Simulation summary

monoclinic Y2NaAgS4 in Pm
functional: r2SCAN meta-GGA
remark: doubtful
orientationally averaged effective hole mass (harmonic average): 0.698 m₀

orthorhombic Rb4Au4Se2TeS in Imm2, at 6 GPa
functional: r2SCAN0
calculated lowest direct bandgap: 3.971 eV

monoclinic Hf2TaVS4Se4 in C2/m
functional: MS0
DOS within ~0.4 eV of E_F: 0.272 states/eV per atom
spin polarization ratio near the Fermi energy: 71.47 %
largest atomic spin magnetic moment: 1.845 μ_B

C15 NbCr2, +0.8% uniaxial strain along [001]
functional: DFT (PBEsol)
atomic volume: 14 Å³/atom
measured: unstrained NbCr2 (Fd-3m): volume 14.13 Å³/atom (diffraction)

Cu2SnCl6 in R3
functional: r2SCAN+D3(BJ)-ATM+SOC
CBM effective mass: 0.51 m₀

rhombohedral CdMn2TiO6 in R3, on the lattice of CdMn2SnO6
functional: DFT (PBEsol)
net magnetization: 0.8 Bohr magnetons per atom

Li3Tl in Fm-3m, at 4.5 GPa
functional: HSE06 hybrid DFT
lowest optical-branch frequency at the BZ center (negative for an imaginary mode): 226.5 1/cm

Nb4W2Mo3 in P-3m1
functional: MACE-MPA-0 (machine-learned potential)
c44: 122.0 GPa
ν_VRH: 0.355
aggregate compressional wave velocity V_P: 5.875 km s⁻¹
v_t (polycrystal): 2.785 km s⁻¹
elastic Debye temperature θ_D: 364.1 K

rhombohedral Ba2NF in R-3m
functional: DFT (PBEsol)
G_VRH: 24.99 GPa
Young's modulus E in the Hill approximation: 64.79 GPa
c11: 95.63 GPa
c12: 36.16 GPa
c13: 35.57 GPa

LiNCO in Cmcm
functional: HSE06+D3(BJ)
calculated lowest direct bandgap: 6.393 eV

trigonal PdAgNiSn2 in P3m1
functional: HISS
bulk modulus B: 116 GPa

monoclinic SrCa3Cl4Br4 in Cm
functional: r2SCAN meta-GGA
static dielectric constant ε_0: 7

monoclinic Ba4AsBrCl4 in Cm
functional: LAK
remark: doubtful: it includes the strain energy of another functional's geometry
energy of mixing ΔE_mix (reference states: Ba4AsBr5 and Ba4AsCl5, both in space group Immm): 3.561 meV per atom

cubic SrCaCd2 in Fm-3m
functional: PET-MAD-S 1.6 (machine-learned potential)
bulk modulus B: 31 GPa

triclinic Ag2InGaSeTe3 in P1
functional: LAK
CBM effective mass: 0.09 m₀

PtNi in R-3m, +1% biaxial strain in the (11-20) plane
functional: LDA+SOC
net magnetization: 0.4 Bohr magnetons per atom
measured: unstrained Ni0.5Pt0.5 (alloy, Fm-3m): saturation moment per atom 0.22 μB (average moment per atom)

monoclinic Cd6Te5Se in Cm, +0.75% biaxial strain in the (010) plane
functional: HSE06 hybrid DFT
atomic volume: 35 Å³/atom

In3GaTe6 in R3
functional: DFT (PBEsol)
DOS within ~0.2 eV of E_F: 0.161 states/eV per atom

orthorhombic Mg2CdZnTe2Se2 in Pmm2
functional: HSE06 hybrid DFT
atomic volume: 29 Å³/atom

tetragonal PbMg2H6 in P4/mmm
functional: r2SCAN meta-GGA
remark: doubtful
orientationally averaged effective hole mass (harmonic average): 1.037 m₀

cubic Y4Se3S in Pm-3m
functional: PBEsol+SOC
remark: doubtful: the k-mesh, or the interpolation on it, may be too coarse
DOS within ~0.2 eV of E_F: 0.465 states/eV per atom

tetragonal MgCd4S3Te2 in I-4m2
functional: r2SCANh
calculated lowest direct bandgap: 1.873 eV

orthorhombic AgCu2Al in Ama2
functional: r2SCAN meta-GGA
atomic volume: 14 Å³/atom

orthorhombic MgMnPt2 in Cmmm
functional: r2SCAN meta-GGA
net magnetization: 1.1 Bohr magnetons per atom

AgSrCO3F in P-6m2
functional: DFT-LDA
lowest optical-branch frequency at the BZ center (negative for an imaginary mode): -129.5 1/cm

tetragonal MgZn3O4 in I-42m
functional: r2SCAN meta-GGA
unit-cell edge length a: 4.561 Å
unit-cell parameter c: 9.106 Å
calculated density: 4.986 g/cm³
mean NN distance: 1.967 Å
minimum first-shell distance around Mg: 1.960 Å
longest Mg bond length in the first coordination shell: 1.960 Å

hexagonal C6N6O3 in P63/m, at 4 GPa
functional: rVV10
atomic volume: 11 Å³/atom

L12 Co3Pt
functional: MACE-MPA-0 (machine-learned potential)
bulk modulus B: 216 GPa

orthorhombic Sr4SiGeO8 in F222
functional: HSE06 hybrid DFT
calculated bandgap: 5.3 eV

triclinic Os2AlInO8 in P-1
functional: r2SCAN meta-GGA
remark: doubtful
bulk modulus B: 229 GPa

tetragonal Au2HgGeTe4 in I-42m, on the lattice of Au2HgSiTe4
functional: r2SCAN meta-GGA
DOS within ~0.2 eV of E_F: 0.097 states/eV per atom

rhombohedral Li2MgZnH6 in R3
functional: optB88-vdW
ΔH_f: -0.2 eV per atom